First-principles data

Formula & Space group & System & Method & Calculated Eg [eV] & experiment \\
\hline
SnPb3O4 & I4mm & +2.4% equibiaxial strain in (001), other strain components zero & DFT-LDA & 1.13 & - \\
VNbO4 & I4_1md & treated as non-magnetic & RPBE & 0.00 & - \\
Cd4Se3Te & P3m1 & - & HSE06 hybrid DFT & 1.06 & - \\
SnSi4Ge5 & Cm & - & HSE06 hybrid DFT & 0.94 & - \\
SnSi3 & R3m & - & GW (G₀W₀@PBE) & 0.58 & - \\
CdSn3O4 & - & sheet & PW91 & 1.61 & - \\
PtPdSe4 & P2_1/c & under biaxial strain of -1% in the (010) plane & HSE06@PBE & 0.69 & - \\
GeSi2O6 & C222 & - & DFT (PBEsol) & 4.59 & - \\
BC8 carbon & - & under biaxial strain of +1.2% in the (110) plane & PBE0@PBE & 4.33 & C (diamond, Fd-3m): band gap = 5.45 eV (undoped) \\
PbB2SiO6 & R-3 & - & HSE06@PBE & 5.90 & - \\
SnReS3Se & P3m1 & ε_[0001] = -1.2%, uniaxial & PBE+D3(BJ) & 0.00 & - \\
Li3VO4 & Pmn21 & - & r2SCANh & 5.31 & optical gap = 3.87 eV (single crystal, UV-visible transmission edge) \\
orthorhombic tridymite (silicon(IV) oxide) & C222_1 & - & DFT (PBEsol) & 5.59 & SiO2 (amorphous, fused silica): band gap = 8.7 eV \\
Bi2O2Se & I4/mmm & - & HSE06@PBE & 1.20 & - \\
NaAuRe2O8 & I-4 & - & revPBE & 1.30 & - \\
PtSeTe & - & isolated sheet, isotropic in-plane strain of +0.5% & PBE+D3(BJ) & 0.00 & - \\
ScTlS2 & P6_3/mmc & - & B3LYP & 1.93 & band gap = 1.51 eV (optical) \\
hafnium germanate & Cmmm & under biaxial strain of -0.8% in the (010) plane & HSE06@PBE & 3.56 & - \\
TaNbP2 & P-6m2 & at 16 GPa & DFT (PBE) & 0.00 & - \\
titanium disulphide & P-3m1 & in the SnS2 lattice & HSE06 hybrid DFT & 1.06 & unstrained TiS2 (C6 (CdI2 type), P-3m1): optical gap = 0.7 eV (298 K, near-stoichiometric, slightly Ti-rich) \\
NaLiV2O6 & C2/c & +2% biaxial strain in the (001) plane, other dimensions held & DFT (PBEsol) & 3.08 & - \\
hcp Tm & P63/mmc & -2% uniaxial strain along [11-20] & DFT (PBE) & 0.00 & unstrained Tm (P63/mmc): band gap = 0 eV (a metal, no gap) \\
In5GaTe2Se4 & - & isolated sheet, isotropic in-plane strain of +3% & LAK & 1.62 & - \\
In8P7As & Fmm2 & under biaxial strain of +1% in the (001) plane & DFT (PBEsol) & 0.32 & - \\